According to HSE06, Cd$_2$HgSe$_5$Zn$_2$(11$\bar{2}$0) (space group No. 160) (6.3 Å thin film) has a theoretical band-gap energy of 2.23 eV.

According to r2SCAN, AlCu$_6$Y$_2$(10$\bar{1}$0) (space group No. 164) (13.9 Å thin film) has an E$_{surf}$ of 1.35 J m⁻².

According to WC, the Zn$_{\mathrm{Hg}}$ defect (site 1 of 4) in Cd$_3$Hg$_4$Te$_7$ (space group No. 8) (1 of 8 replaced) has a theoretical HOMO-LUMO gap of 0.000 eV.

At the HSE06+D3(BJ) level, the Br$_{\mathrm{Se}}$ defect (next to 2 Bi and 1 Sb) in BiSbSe$_2$Te (space group No. 2) (1 of 12 replaced) shows a theoretical largest energy gap near the Fermi level of 0.756 eV and a theoretical HOMO-LUMO gap of 0.000 eV. Measurements on undoped BiSbSe2Te (alloy, R-3m) find a band gap of 0.16 eV (300 K, onset of infrared transmittance).

At the HSE03 level, NiSiY (space group No. 109) shows a density of states within about 0.4 eV of the Fermi energy of 0.547 states/eV per atom.

At the OFR2 level, the neutral Vac$_{\mathrm{S}}$ defect (next to 2 Mo and 1 W) in Mo$_2$S$_8$TiW (space group No. 25) (24-atom simulation cell) shows a density of states within about 0.4 eV of the Fermi energy of 0.369 states/eV per atom.

According to r2SCAN, the Ru$_{\mathrm{Ir}}$ defect (9-fold site) in Ir$_5$Sn$_7$ (space group No. 107) (1 of 15 replaced) has a density of states within about 0.4 eV of the Fermi energy of 0.379 states/eV per atom.

At the EAM (force field) level, CoNi$_2$Ta (space group No. 119) shows a V/N of 12.0 A^3/atom.

At the SevenNet-0 (machine-learned potential) level, BiCs$_2$K$_2$SbZn (space group No. 160) shows a bulk elastic modulus of 7 GPa.

According to HSE03+SOC, BaGe$_2$Mg$_2$(100) (space group No. 139) (9.2 Å thin film) (remark: doubtful: it includes the strain energy of another functional's geometry) has an E$_{surf}$ of 0.85 J m⁻².

At the HSE12s level, AlIn$_2$P$_3$(110) (space group No. 36) (11.9 Å thin film) shows a CBM depth below vacuum of 3.55 eV.

According to HSEsol, Ag$_3$La$_5$(110) (space group No. 123) (8.0 Å thin film) (remark: doubtful: it includes the strain energy of another functional's geometry) has an E$_{surf}$ of 0.80 J m⁻².